tetragonal cerium dicarbide by PBE+D3 => formation energy -0.14 eV/atom [measured: formation enthalpy -97.1 kJ/mol, or -0.335 eV/atom (tetragonal, 298 K)]
cesium gadolinium zinc telluride (CsGdZnTe3) in No. 63 by HSEsol => computed band gap 2.05 eV [measured: band gap 2.12 eV (orthorhombic, approximate)]
Bi12TiO20 in I23 by BEEF-vdW => elastic constant C33 102 GPa, elastic constant C44 19.7 GPa, elastic constant C66 19.7 GPa [measured: C44 24 GPa (295 K)]
Ba3Ho2P4S16 in No. 60 by vdW-DF-cx => lattice constant a 18.911 Å, lattice constant b 10.166 Å, lattice constant c 12.506 Å [measured: a = 19.088, b = 10.248, c = 12.565 Å (293 K, diffraction, on the paper's own axes)]
gallium tin sulfide (Ga2Sn2S5) in No. 33 by PBEsol => volume 22.9 Å³/atom [measured: volume 23.33 Å³/atom (diffraction)]
Magnéli phase tetravanadium heptoxide by LAK => magnetic moment 0.55 μB/atom
β-silicon carbide by r2SCAN+D3 => computed band gap 1.71 eV [measured: band gap 2.4 eV (cubic 3C zincblende)]
alpha-cesium antimony chloride in No. 150 by AM05 => volume 36.1 Å³/atom [measured: volume 33.68 Å³/atom (diffraction)]
wurtzite ZnO in P63mc by PBE0 (remark: the highest polar mode's) => TO phonon at Γ 398 cm⁻¹ [measured: zone-centre TO phonon 407 cm⁻¹ (wurtzite, E1, bulk, Raman)]
Ba2Cu3O4Cl2 in No. 139 by HSE06 => spin moment of Cu 0.72 μB [measured: ordered moment 0.58 μB (for Cu, 5 K, neutron powder diffraction)]
LiNbO3-type lithium tantalate by HSE06, corrected for spin-orbit coupling => computed least direct gap 5.33 eV [measured: smallest direct gap 4.9 eV (298 K)]
rock salt cerium monosulfide by revPBE+D3 => volume 21.8 Å³/atom [measured: volume 24.11 Å³/atom (diffraction)]
intermetallic Pd2TiIn in No. 225 by B3LYP => magnetic moment 0.19 μB/atom
sodium chlorate (NaClO3) in No. 198 by PET-OMATPES (a learned potential that was trained on r2SCAN), at its own relaxed structure and not DFT's => formation energy -0.72 eV/atom [measured: formation enthalpy -366 kJ/mol (298 K)]
zinc blende ZnS by HSE06+D3 => computed least direct gap 3.46 eV [measured: band gap 3.6 eV (sphalerite, at Γ)]
trinickel tetrasulfide (Ni3S4) in No. 227 by revPBE+D3 (remark: D3 may have made this false) => spin moment of Ni 0.00 μB
YFe3 in R-3m by BLYP => magnetic moment 1.43 μB/atom [measured: net moment 1.33 μB/atom (at 2 K, by SQUID magnetometry, on a polycrystal)]
HgCr2S4 in Fd-3m by MS2 => computed band gap 0.38 eV [measured: optical gap 1.4 eV (spinel, 298 K)]
copper indium telluride (CuInTe2) in No. 122 by HSEsol => computed band gap 1.05 eV [measured: band gap 0.95 eV]
orthorhombic gadolinium scandate, using the r²SCAN-relaxed structure by r2SCAN with independent particles and HSE06's gap, at 589 nm => refractive index 2.05, birefringence 0.0489 [measured: GdScO3 (Pnma): refractive index 2.17 (film, ellipsometry at 400 nm)]
manganese phosphorus triselenide (MnPSe3) in No. 148, structure from r2SCAN with the rVV10 vdW correction by B3LYP => computed least direct gap 2.78 eV [measured: optical gap 2.5 eV]
beta-silver molybdate by r²SCAN => formation energy -1.30 eV/atom [measured: formation enthalpy -840.9 kJ/mol]
calcium metagermanate perovskite in No. 62 by SCAN => isotropic shear modulus 115 GPa, isotropic Young's modulus 289 GPa, isotropic Poisson's ratio 0.252, elastic constant C11 331 GPa, elastic constant C12 120 GPa, elastic constant C13 113 GPa [measured: shear modulus 109 GPa (perovskite, isotropic aggregate)]
monoclinic bismuth iron molybdate by r2SCAN+rVV10 => lattice constant a 16.856 Å, lattice constant b 11.567 Å, lattice constant c 5.256 Å, cell angle β 107.52 degrees
CsSmGeSe4 in No. 19 by r2SCAN0 (remark: 4f levels left out) => computed band gap 3.63 eV [measured: band gap 2.2 eV (orthorhombic)]
RbSc(SeO3)2 in P63mc by HSE06 => computed least direct gap 6.02 eV [measured: optical gap 4.9 eV (298 K, UV-vis diffuse reflectance)]
cesium erbium zinc selenide (CsErZnSe3) in No. 63, structure from r2SCAN with the rVV10 vdW correction by G₀W₀@r2SCAN (remark: 4f levels left out) => computed least direct gap 3.89 eV [measured: optical gap 2.56 eV (for the face normal to the 10.9 Å axis, at an unstated temperature, by optical absorption, on a single crystal)]
aragonite-type barium carbonate by r2SCAN0 => computed band gap 7.38 eV
olivine-type beryllium aluminate by PBEsol => electronic permittivity 3.20
half-Heusler ZrNiSn in F-43m by OFR2 => formation energy -0.76 eV/atom
cubic perovskite potassium niobate by HSE06+D3 => volume 12.4 Å³/atom [measured: KNbO3 (P4mm): volume 12.98 Å³/atom (diffraction)]
ScSI in No. 59, structure from r2SCAN with the rVV10 vdW correction by DD-RSH-CAM with spin-orbit coupling => computed least direct gap 3.25 eV